First-principles data

As measured, WMoS2Se2 (alloy, P63/mmc) has an optical gap of 1.74 eV (nanostructure, UV-Vis absorbance). With HSE06@PBE, we obtain for WMoS2Se2 (P-6m2) (+1% uniaxial strain along [1-100]) a calculated band gap of 1.25 eV.

With GGA-PBEsol, we obtain for Au2AsCl (R3m) a density of 9.087 g/cm³, a mean distance to the nearest neighbour of 2.411 Å, a lattice constant a of 3.682 Å, a lattice constant c of 23.54 Å and a mean distance from the As site to its 4 nearest neighbours of 2.456 Å.

With Tersoff (force field), we obtain for zincite (zinc monoxide) (+0.5% uniaxial strain along [11-20]) an energy relative to the unstrained cell of 0.106 meV/atom and a uniaxial stress, positive in tension of 0.532 GPa.

With GGA-PBEsol, we obtain for ZrVSe4 (P4/mmm) a formation energy of -0.70 eV/atom.

Calculations on TiNbN2 (P4/mmm) (-0.5% uniaxial strain along [110]) with GGA-PBE yield a volume of 10.2 Å³/atom.

In the lab, BaS (Fm-3m) shows a formation enthalpy of -459 kJ/mol (298 K, thermochemical tables). With r²SCAN, we obtain for zinc-blende barium monosulfide a formation energy of -2.14 eV/atom.

Calculations on Mg4SnGeSi2N8 (P1) with GGA-PBEsol yield a density of 4.052 g/cm³, a mean distance to the nearest neighbour of 1.869 Å, a lattice constant a of 5.156 Å, a lattice constant b of 5.473 Å, a lattice constant c of 6.634 Å and a mean distance from the Mg site to its 4 nearest neighbours of 2.098 Å.

With GGA-PBE, we obtain for PtNiGe2 (Pmc21) (-2.4% biaxial strain in the (001) plane) a volume of 15.0 Å³/atom.

Measurements on AgCrSe2 (hexagonal delafossite-type, polar R3m) find a saturation moment per atom of 0.7 μB (single crystal, in a saturating field, pulsed-field magnetization). Calculations on AgCrSe2 (R3m) (spins alternating (10-11) planes) with WC yield a magnetic moment of 0.00 μB/atom.

With GGA-PBE, we obtain for cubic double perovskite strontium magnesium tungstate (at 2 GPa) (remark: doubtful) an electron effective mass of 1.13 m_e.

With SevenNet-l3i5 (machine-learned potential), we obtain for yttrium orthoniobate (I-4m2) a lowest optical phonon at the zone centre (negative if imaginary) of -173.1 cm⁻¹.

Calculations on La2CrVO6 (P4/mmm) with MACE-MPA-0 (machine-learned potential) yield a lowest optical phonon at the zone centre (negative if imaginary) of -60.29 cm⁻¹.

Calculations on Ta4CN3 (Pm-3m) with GGA-PBEsol yield a density of states within about 0.2 eV of the Fermi level of 0.419 states/eV per atom.

Calculations on a free-standing 2D crystal of Mo2Se3S with HSE06@PBE (remark: doubtful) yield an ionization potential of 5.71 eV.

Calculations on La2NiS4 (I4/mmm) (-2% uniaxial strain along [001]) with MACE-MPA-0 (machine-learned potential) yield an energy relative to the unstrained cell of 3.671 meV/atom and a uniaxial stress, positive in tension of -2.566 GPa.

Calculations on Mg10GeBi (C2) (+0.8% biaxial strain in the (001) plane) with GGA-PBE yield a density of states within about 0.4 eV of the Fermi level of 0.441 states/eV per atom and a mean in-plane stress, positive in tension of 0.455 GPa.